DFT results

Crystal & Space group & Case & Functional & Remark & Result & measured \\
\hline
Cu2ZnGeTe4 & I-4 & - & HISS & - & volume 27 Å3/atom & - \\
MnPd$_2$Pb & Fm-3m & +1.2% (001) biaxial strain & LAK & - & mean density of states in a window of roughly ±0.2 eV centred on E$_F$ 0.420 states/eV per atom; mean magnitude of the group velocity on the Fermi surface 7.306 10⁵ m/s; spin polarisation near the Fermi level -8.95 %; largest single-site spin moment (m$_{max}$) 4.322 μB; E$_{strained}$ − E$_{unstrained}$ -0.346 meV atom⁻¹; avg. in-plane stress (+ = tension) 0.293 GPa & - \\
HgAlGaSe$_2$ & C2/m & - & r²SCAN & - & formation energy from the elements -0.6 eV per atom & - \\
PtNi5 & P-6m2 & -1.5% biaxial strain in the (0001) plane & HSE06 & - & theoretical band-gap energy 0.0 eV & - \\
Ba$_2$CoZnO$_2$Se$_2$ & P3m1 & in the Sr$_2$CoZnO$_2$Se$_2$ lattice & HSE06 & - & theoretical band-gap energy 2.6 eV & - \\
La2Rh & R-3m & -1.6% biaxial strain in the (0001) plane & r²SCAN & - & lowest zone-centre optic mode frequency (negative when imaginary) 60.78 cm⁻¹ & - \\
NbCoGe & P6$_3$mc & - & HSE12s+SOC & - & theoretical band-gap energy 0.0 eV & - \\
Sc$_2$Sn & I4/mmm & - & PBEsol+SOC & - & mean density of states in a window of roughly ±0.2 eV centred on E$_F$ 1.696 states/eV per atom & - \\
La$_2$AuAg$_3$ & Pmm2 & at a pressure of 3 GPa & OFR2 & - & mean density of states in a window of roughly ±0.2 eV centred on E$_F$ 0.838 states/eV per atom & - \\
NbCu$_5$ & F-43m & - & r²SCAN & doubtful & λ$_{ep}$ 0.286; electron mean free path λ (300 K) 4.470 nm & - \\
WZ indium phosphide & - & +0.75% uniaxial strain parallel to [1-100] & SCAN+rVV10 & - & volume 25 Å3/atom & unstrained InP (F-43m): volume 25.27 Å³/atom (diffraction) \\
Al$_7$P$_2$As$_3$Sb$_2$ & R3m & -3% (10-10) biaxial strain & PET-MAD-S 1.6 (machine-learned potential) & - & E$_{strained}$ − E$_{unstrained}$ 18.61 meV atom⁻¹; avg. in-plane stress (+ = tension) -4.274 GPa & - \\